Simulation summary

We ran PBE+D3 on MgTe (Fm-3m) and found that its volume per atom is 26.7 Å3/atom. As measured, MgTe (P63mc) has a volume of 32.42 Å³/atom (diffraction).
When PbSi4C3Ge2 (R3m) (under an applied pressure of 2 GPa) is calculated with GFN1-xTB (tight binding), the volume per atom is 15.8 Å3/atom.
We ran GFN1-xTB (tight binding) on W4SSe7 (Pm) and found that its volume per atom is 18.6 Å3/atom.
We ran EAM (force field) on NiPtCo6 (P-6m2) and found that its volume per atom is 11.4 Å3/atom.
When Ga2InYN4 (Pmmm) is calculated with DFT-PBEsol, the volume per atom is 11.8 Å3/atom.
When PtCu (P4/mmm) (at 12 GPa) is calculated with PET-OMat-S (machine-learned potential), the volume per atom is 13.1 Å3/atom.
We ran PET-OMat-S (machine-learned potential) on H2CoSeO5 (C2/c) ((001) in-plane biaxial strain of -3%) and found that its volume per atom is 10.8 Å3/atom.
We ran DFT-PBE on Ge7Sn (P3m1) and found that its volume per atom is 25.4 Å3/atom.
We ran DFT-PBE on CuTi (P4/nmm) ((001) in-plane biaxial strain of -4.5%) and found that its volume per atom is 14.1 Å3/atom. As measured, unstrained CuTi (P4/nmm) has a volume of 14.22 Å³/atom (diffraction).
We ran optB88-vdW on cubic perovskite TiSrO3 (-3% strain applied along the [001] axis) and found that its volume per atom is 11.9 Å3/atom. Experimentally, unstrained TiSrO3 (Pm-3m) has a volume of 11.91 Å³/atom (diffraction).
We ran PET-OMat-S (machine-learned potential) on VAlSe4 (Cmmm) (under an applied pressure of 5 GPa) and found that its volume per atom is 20.6 Å3/atom.
We ran DFT-PBE on ZrTi4V2N7 (R3m) (-1% biaxial strain in the (0001) plane) and found that its volume per atom is 9.6 Å3/atom.
We ran DFT-PBEsol on InYN2 (P4/mmm) ((001) in-plane biaxial strain of -2%) and found that its volume per atom is 13.2 Å3/atom.
When InBNP (R3m) is calculated with PET-MAD-S 1.6 (machine-learned potential), the volume per atom is 13.8 Å3/atom.
When InCd (P-6m2) is calculated with DFT (LDA), the volume per atom is 22.4 Å3/atom.
When HfSe2 (P63/mmc) is calculated with DFT (LDA), the volume per atom is 23.5 Å3/atom.